DFT results

Q: What does PBE give for cubic AlSb?
A: The mean atomic volume is 30.3 Å3/atom.
In experiments on AlSb (F-43m), the volume is 28.86 Å³/atom (diffraction).

Q: What does PBEsol give for PdCoSi$_{4}$ (space group #123)?
A: The mean atomic volume is 14.1 Å3/atom.

Task: estimate the PET-OMAD-S (machine-learned potential) result for PbCdTi$_{2}$ (space group #47) (ε$_{biax}$ = +1.5% in the (001) plane, all other strains zero) (remark: without LO-TO splitting).
Answer: highest optical phonon frequency at Γ 202 1/cm

Task: estimate the LDA result for CuGeAlAs$_{2}$ (space group #47).
Answer: heat of formation 0.23 eV per atom

Q: What does PET-OMat-S (machine-learned potential) give for NiPtCoMn (space group #47)?
A: The Hill shear modulus is 97.00 GPa and the isotropic Young's modulus in the Voigt–Reuss–Hill (VRH) scheme is 228.8 GPa.

Q: What does HSE06@PBE give for SrPbF$_{4}$ (space group #166) (fixed BaSrF$_{4}$ cell)?
A: The calculated direct band gap is 6.340 eV.

Q: What does PBE give for In5P4As (space group I-4m2) (+0.75% biaxial strain in the (001) plane)?
A: The lattice parameter a is 4.281 angstrom, the length of lattice vector c is 29.74 angstrom, the density ρ is 4.710 g cm⁻³, the mean nearest-neighbour distance is 2.600 angstrom, the minimum distance from In to its nearest neighbors is 2.593 angstrom and the maximum first-shell bond length around indium is 2.656 angstrom.

Q: What does MACE-MPA-0 (machine-learned potential) give for Al2PCl (space group Pmn21)?
A: The mean atomic volume is 27.3 Å3/atom.

Q: What does PBE give for Pb$_{2}$MnSr (space group #139) (fixed SrMnSn$_{2}$ cell)?
A: The net magnetic moment μ is 0.88 μB per atom.

Q: What does PBE give for Ga$_{2}$TlP$_{3}$ (space group #119)?
A: The calculated electronic band gap is 0.33 eV.

Q: What does MACE-MPA-0+D3(BJ) (machine-learned potential) give for GaCu$_{2}$ScO$_{4}$ (space group #164) (remark: without LO-TO splitting)?
A: The highest optical phonon frequency at Γ is 701 1/cm.

Task: estimate the MS2 result for TiO2 (space group Pnma) (remark: doubtful: it includes the strain energy of another functional's geometry).
Answer: energy difference ΔE with respect to the C2/m phase 63.43 meV/atom

Q: What does PBE give for AlGa$_{2}$P$_{3}$ (space group #44)?
A: The calculated electronic band gap is 1.68 eV.

Task: estimate the rSCAN result for face-centered cubic Pt.
Answer: density of states within about 0.2 eV of the Fermi energy 1.758 states/eV per atom, mean carrier speed at the Fermi energy 4.325 10⁵ m/s, Hill shear modulus 49.02 GPa, isotropic Young's modulus in the Voigt–Reuss–Hill (VRH) scheme 138.8 GPa, stiffness matrix element C11 327.1 GPa and stiffness matrix element C12 245.2 GPa
Experiment gives it a shear modulus of 61 GPa (fcc), a Young's modulus of 167 GPa (thin rod), a C11 of 347 GPa (cubic, single crystal, 298 K) and a C12 of 251 GPa (fcc).

Task: estimate the r2SCAN result for ordered In$_{0.75}$Ga$_{0.25}$Se (space group #121) (remark: without LO-TO splitting).
Answer: highest optical phonon frequency at Γ 254 1/cm

Task: estimate the PET-MAD-S 1.6 (machine-learned potential) result for Na$_{2}$NBr (space group #187).
Answer: lowest optical-branch frequency at the BZ center (negative for an imaginary mode) 38.77 1/cm

Q: What does PET-OMAD-S (machine-learned potential) give for FeInNP (space group #25) (biaxially strained by +1.5% in the (001) plane)?
A: The mean atomic volume is 15.3 Å3/atom.

Task: estimate the SevenNet-0 (machine-learned potential) result for Ba3SiSe (space group Pm-3m).
Answer: Hill shear modulus 10.90 GPa, isotropic Young's modulus in the Voigt–Reuss–Hill (VRH) scheme 26.99 GPa, stiffness matrix element C11 54.27 GPa, stiffness matrix element C12 -1.33 GPa, stiffness matrix element C44 5.12 GPa and Poisson's ratio (Voigt–Reuss–Hill average) 0.238

Task: estimate the PBE result for Cd$_{3}$HgS$_{3}$Se (space group #156) (fixed HgZn$_{3}$S$_{3}$Se cell) (remark: without LO-TO splitting).
Answer: highest optical phonon frequency at Γ 359 1/cm

Task: estimate the PBE result for CoMgO$_{2}$ (space group #156) (remark: not the ground state).
Answer: mean atomic volume 12.0 Å3/atom

Task: estimate the PBEsol result for Ge$_{4}$HfSnO$_{8}$ (space group #10).
Answer: m$_{e}$* 0.58 mₑ

Q: What does PBEsol give for Mg$_{2}$GeSiN$_{4}$ (space group #4) (biaxially strained by -0.5% in the (010) plane)?
A: The m$_{e}$* is 0.31 mₑ.

Q: What does PBE give for AlGa$_{3}$Eu (space group #107) (uniaxial [001] strain of +1.6%)?
A: The mean transverse strain ε$_{trans}$ is -0.493 %.

Task: estimate the PBE result for GeTiO$_{4}$ (space group #216) (biaxially strained by -3% in the (001) plane).
Answer: elastic strain energy 9.419 meV/atom and half-trace of the in-plane stress tensor (compression negative) -2.074 GPa

Task: estimate the PBE0@PBE result for NaK$_{3}$S$_{2}$O$_{8}$ (space group #164) (biaxially strained by +1.2% in the (10$\bar{1}$0) plane).
Answer: calculated electronic band gap 8.09 eV

Task: estimate the PBEsol result for AgW (space group #65).
Answer: mean atomic volume 16.0 Å3/atom

Task: estimate the r2SCAN result for Cs2NaYCl6 (space group Fm-3m) (at 0.5 GPa).
Answer: mean atomic volume 30.2 Å3/atom
Experiment gives Cs2NaYCl6 (Fm-3m) at ambient pressure a volume of 30.97 Å³/atom (diffraction).

Q: What does r2SCAN give for HfSnTe2Se2 (space group C2) (-1.5% uniaxial strain parallel to [100])?
A: The mean atomic volume is 36.4 Å3/atom.

Task: estimate the PBE result for LaSc2AlN4 (space group P2/m).
Answer: heat of formation -1.25 eV per atom

Task: estimate the PBE result for AgInCuSn (space group Pm) (at 4.5 GPa).
Answer: calculated electronic band gap 0.00 eV

Q: What does PBE give for InScN2 (space group P3m1)?
A: The orientationally averaged electronic relative permittivity ε$_{r}$,∞ is 6.730 and the directionally averaged long-wavelength refractive index is 2.594.

Q: What does PET-MAD-S 1.6 (machine-learned potential) give for CsGeBr2I (space group Amm2)?
A: The mean atomic volume is 39.1 Å3/atom.